{"compound": "Ca-In compound CaIn", "space_group": "Pm3̄m", "system": "on the lattice of CaLi", "method": "DFT (PBEsol)", "elastic modulus C44 [GPa]": 26.63, "longitudinal sound speed in the polycrystalline material [km s⁻¹]": 3.211, "transverse wave speed cT in a polycrystalline solid [km s⁻¹]": 1.913, "θD from the mean sound velocity [K]": 201.7}
{"compound": "BaMoSe₃ (barium molybdenum selenide)", "space_group": "P6₃/mmc", "system": "at 4 GPa", "method": "DFT (LDA)", "magnetic moment per atom [μB per atom]": 0.25}
{"compound": "Cr4MgGa", "space_group": "P4/nmm", "method": "PET-OMat-S (machine-learned potential)", "remark": "not the ground state", "ΔHf [eV/atom]": 0.16}
{"compound": "Y₂Ni₃MnGe₄ (yttrium nickel manganese germanide)", "space_group": "P4̄m2", "method": "DFT (LDA)", "remark": "doubtful: it includes the strain energy of another functional's geometry", "ΔHf [eV/atom]": -0.69}
{"compound": "Ir-Al compound IrAl₈", "space_group": "I4/mmm", "system": "at 10 GPa", "method": "DFT (r2SCAN)", "average volume per atom [Å3/atom]": 14.2}
{"compound": "AgCu₂I₄ (silver copper iodide)", "space_group": "P4̄2m", "system": "+1% biaxial strain in the (110) plane", "method": "optB86b-vdW", "calculated E_gap [eV]": 0.00}
{"compound": "InGa₆P₇ (indium gallium phosphide)", "space_group": "R3", "method": "TM", "calculated E_gap [eV]": 1.60}
{"compound": "CoPtAs", "space_group": "P4/nmm", "method": "hybrid DFT (HSE06)", "density of states within about 0.2 eV of the Fermi energy [states/eV per atom]": 0.188}
{"compound": "CsKPdSe₂ (cesium potassium palladium selenide)", "space_group": "Imm2", "method": "MACE-MPA-0 (machine-learned potential)", "bulk modulus B0 [GPa]": 25}
{"compound": "Ir2SbAsS2", "space_group": "P21", "system": "+6.75% shear strain between [100] and [010]", "method": "DFT (PBEsol)", "remark": "doubtful", "hole effective mass mh* harmonically averaged over directions [m0]": 0.446}
{"compound": "Mo-Ni compound MoNi₇", "space_group": "Fm3̄m", "system": "-4.5% biaxial strain in the (001) plane", "method": "DFT (r2SCAN)", "calculated density [g cm⁻³]": 9.838, "mean nearest-neighbour distance [Å]": 2.391, "smallest first-neighbour distance of molybdenum [Å]": 2.391, "maximum first-shell bond length around molybdenum [Å]": 2.521, "(001) out-of-plane strain [%]": 5.634}
{"compound": "Mn-Pt-Au compound Mn₅Pt₄Au", "space_group": "P4/mmm", "system": "spins alternating (100) planes", "method": "DFT (r2SCAN)", "density of states within about 0.4 eV of the Fermi energy [states/eV per atom]": 0.301, "max. atomic spin moment ms [Bohr magnetons]": 4.149, "E − EFM (FM-initialized reference) [meV per Mn atom]": -126.7}
{"compound": "Mo-Pd-Ag compound MoPd₄Ag", "space_group": "Pmmm", "system": "-1.2% biaxial strain in the (010) plane", "method": "DFT (r2SCAN)", "lattice parameter along the a axis [Å]": 2.732, "b-axis length [Å]": 4.054, "cell parameter along the c axis [Å]": 8.200, "calculated density [g cm⁻³]": 11.51, "mean nearest-neighbour distance [Å]": 2.661, "smallest first-neighbour distance of molybdenum [Å]": 2.646}
{"compound": "ordered Zr₀.₅Ti₀.₅O₂", "space_group": "P2/c", "system": "-2% biaxial strain in the (010) plane", "method": "DFT (r2SCAN)", "average volume per atom [Å3/atom]": 10.5}
{"compound": "Ti-Cu-Rh-Pt compound Ti₆CuRhPt₄", "space_group": "Cmmm", "method": "DFT (PBEsol)", "remark": "doubtful: it relaxed to a cell whose proportions differ from the given one's by over 8%", "density of states within about 0.4 eV of the Fermi energy [states/eV per atom]": 1.027, "ΔE relative to the I4/mmm configuration [meV/atom]": -0.019}
{"compound": "ordered Hg₀.₃₇₅Zn₀.₆₂₅S₀.₇₅Se₀.₂₅", "space_group": "P3m1", "system": "+1.6% biaxial strain in the (0001) plane", "method": "hybrid DFT (HSE06)", "calculated E_gap [eV]": 0.84}
{"compound": "ordered In₀.₆Al₀.₄P₀.₆Sb₀.₄", "space_group": "Imm2", "method": "r2SCAN+D3(BJ)", "median photon energy hν for optical transitions [eV]": 4.152}
{"compound": "Mn-Fe-Pd compound Mn₂Fe₅Pd₃", "space_group": "P2/m", "method": "AM05+SOC", "remark": "doubtful", "magnetic moment per atom [μB per atom]": 0.92}
{"compound": "Ca₃Sc₂O₇ (calcium scandium oxide)", "space_group": "I4/mmm", "system": "on the lattice of Ba3Sc2O7", "method": "AM05", "remark": "doubtful: the average over energy may be far from the value at the Fermi level itself, and can even change the other way", "density of states within about 0.4 eV of the Fermi energy [states/eV per atom]": 0.957}
{"compound": "Pt-Sn compound PtSn₄", "space_group": "Ccce", "method": "HSE12", "calculated E_gap [eV]": 0.00, "experiment": "band gap = 0 eV (orthorhombic PtSn4 type, metallic, no gap)"}
{"compound": "Mg3Pt2Sn2", "space_group": "R-3m", "method": "DFT (r2SCAN)", "average volume per atom [Å3/atom]": 19.3}
{"compound": "KTlCl₄ (potassium thallium chloride)", "space_group": "I4₁/a", "system": "+3% biaxial strain in the (100) plane", "method": "DFT (PBEsol)", "calculated Eg^dir [eV]": 2.266}
{"compound": "carbon disulphide (CS₂)", "space_group": "P4₂/mnm", "system": "at 1.5 GPa", "method": "r2SCAN+D3(BJ)", "calculated Eg^dir [eV]": 2.804}
{"compound": "W₃S₅Se", "space_group": "P3m1", "method": "rev-vdW-DF2", "ΔHf [eV/atom]": -0.89}